{"compound": "Al3PAsSb", "space_group": "Cm", "system": "+3% biaxial strain in the (001) plane", "method": "GW (G0W0@PBE)", "calculated Eg [eV]": 1.6}
{"compound": "cubic strontium titanium trioxide", "method": "GW (G0W0@PBE)", "calculated Eg [eV]": 3.3, "observed": "band gap = 3.2 eV (bulk)"}
{"compound": "rhombohedral Cd1 Mn1 O2", "space_group": "R-3m", "system": "+2.25% biaxial strain in the (0001) plane", "method": "DFT (PBE)", "remark": "not the ground state", "highest spin moment of any atom [Bohr magnetons]": 4.418, "E_strained − E_unstrained [meV atom⁻¹]": 7.705, "average in-plane normal stress (+ tensile, − compressive) [GPa]": 4.481, "⟨vF⟩ [10⁵ m/s]": 2.421}
{"compound": "simple cubic elemental tin", "system": "at 2 GPa", "method": "DFT (PBEsol)", "cell volume per atom [Å3/atom]": 27, "observed": "Sn (I41/amd) at ambient pressure: volume = 27.06 Å³/atom (298 K, diffraction)"}